Task: estimate the r2SCAN meta-GGA result for CeIrGe [Pnma].
Answer: theoretical density 11.44 g/cm3, atomisation energy per atom 5.90 eV per atom and DOS(EF) 0.75 per eV per atom

Q: What does r²SCAN+U give for MnMoSCl3 [Pm]?
A: The max. atomic moment is 4.48 Bohr magnetons and the μ0M is 0.00 T.

Task: estimate the r²SCAN+U result for Mg2HfO4 [Fd-3m].
Answer: volume per atom 11 Å³ per atom

Q: What does HSEsol give for MgAl2Se4 [P-3m1]?
A: The formation energy per atom is -1.1 eV per atom.

Q: What does r²SCAN+rVV10 give for CsMgMn3As3 [Pma2]?
A: The calculated energy gap is 0.7 eV.

Q: What does r²SCAN+rVV10 give for TlYbF3 [Pm-3m] (remark: the magnetic order is undecided)?
A: The max. atomic moment is 0.33 Bohr magnetons, the μ0M is 0.04 T, the magnitude of the spin polarisation P at the Fermi energy is 83 % and the FM stabilisation energy against the most favourable competing order is 2 meV per magnetic atom.

Task: estimate the r²SCAN+rVV10 result for KLi2EuTe4 [I4mm].
Answer: K0 30 GPa

Q: What does HSEsol give for NaLiS [P4/nmm]?
A: The calculated energy gap is 4.2 eV.

Task: estimate the r²SCAN+rVV10 result for Cs2BaSrI6 [P2_1/c].
Answer: formation energy per atom -1.9 eV per atom

In the lab, YNbO4 (I41/a) shows a density of 5.7 g/cm³ (fergusonite, tetragonal, natural mineral).
Q: What does DFT (PBE) give for tetragonal YNbO4 [I4_1/a]?
A: The theoretical density is 5.37 g/cm3 and the atomisation energy per atom is 7.11 eV per atom.

Q: What does r2SCAN meta-GGA give for Gd6SiS7 [R3]?
A: The formation energy per atom is -2.1 eV per atom.

Q: What does r2SCAN meta-GGA give for Zr5BeGe3 [P6_3/mcm]?
A: The formation energy per atom is -0.8 eV per atom.

Task: estimate the r2SCAN meta-GGA result for Fe5RhSi2 [P-4m2].
Answer: net magnetic moment μ 1.5 μB per atom

Q: What does r2SCAN meta-GGA give for SrScO(BO3) [Pnma]?
A: The formation energy per atom is -3.3 eV per atom.

Task: estimate the r2SCAN meta-GGA result for LiIn2SbO6 [P2_1].
Answer: formation energy per atom -1.8 eV per atom

Measurements on NaInSi2O6 (C2/c) find a density of 4.13 g/cm³ (pyroxene, calculated from X-ray cell).
Task: estimate the HSE06 hybrid DFT result for NaInSi2O6 [C2/c].
Answer: calculated minimum vertical gap between the valence and conduction bands 5.70 eV, theoretical density 4.11 g/cm3 and decomposition energy ΔEd (compound minus competing phases) -21 meV atom⁻¹

Task: estimate the r2SCAN meta-GGA result for Lu3Ta2N6 [I4/mmm].
Answer: theoretical density 11.06 g/cm3, atomisation energy per atom 6.74 eV per atom and DOS(EF) 0.10 per eV per atom

Q: What does r2SCAN meta-GGA give for Ca3Rh4CdIn2 [P-1] (no spin)?
A: The volume per atom is 21 Å³ per atom.

Task: estimate the r2SCAN meta-GGA result for LiPbLuO4 [Cmc2_1].
Answer: theoretical density 8.95 g/cm3 and atomisation energy per atom 5.08 eV per atom

Task: estimate the r2SCAN meta-GGA result for LaNiZn4 [P-6m2].
Answer: net magnetic moment μ 0.0 μB per atom

Q: What does r2SCAN meta-GGA give for CoSn [P6/mmm]?
A: The theoretical density is 8.85 g/cm3.

Task: estimate the r2SCAN meta-GGA result for Na2Ag4SeS2 [P3m1].
Answer: net magnetic moment μ 0.0 μB per atom

Task: estimate the HSE06+D3 result for Mg(ClO4)2·2H2O [P-1].
Answer: net magnetic moment μ 0.0 μB per atom

Task: estimate the r2SCAN meta-GGA result for Be2SbF7 [C2/m].
Answer: theoretical density 3.06 g/cm3, decomposition energy ΔEd (compound minus competing phases) 67 meV atom⁻¹ and atomisation energy per atom 4.66 eV per atom

In the lab, CsCdBr3 (P63mc) shows a volume of 34.87 Å³/atom (293 K, diffraction).
Q: What does HSEsol give for CsNiCl3-type CsCdBr3?
A: The volume per atom is 34 Å³ per atom.

Task: estimate the r2SCAN meta-GGA result for Ti2NbNi9 [R-3m].
Answer: volume per atom 12 Å³ per atom

Q: What does DFT (PBE) give for half-Heusler YAuSn?
A: The net magnetic moment μ is 0.0 μB per atom.

When TlCuS2 (chalcopyrite, I-42d) is measured, the density is 6.32 g/cm³.
Task: estimate the DFT (PBE) result for TlCuS2 [Pna21].
Answer: theoretical density 5.98 g/cm3, decomposition energy ΔEd (compound minus competing phases) 11 meV atom⁻¹, atomisation energy per atom 3.13 eV per atom and DOS(EF) 0.042 per eV per atom

Task: estimate the r2SCAN meta-GGA result for Rb2TlFeF6 [Fm-3m].
Answer: magnetization μ_0M (r2SCAN) 0.00 T

Q: What does r²SCAN+rVV10 give for AgAlP2Se6 [P2/c]?
A: The theoretical density is 4.71 g/cm3 and the atomisation energy per atom is 3.39 eV per atom.

Q: What does r²SCAN+rVV10 give for KFe2P2 [I4/mmm] (no spin)?
A: The theoretical density is 4.03 g/cm3, the atomisation energy per atom is 3.97 eV per atom and the DOS(EF) is 0.69 per eV per atom.

Task: estimate the r2SCAN meta-GGA result for Na15U2P3 [R-3m].
Answer: formation energy per atom -0.3 eV per atom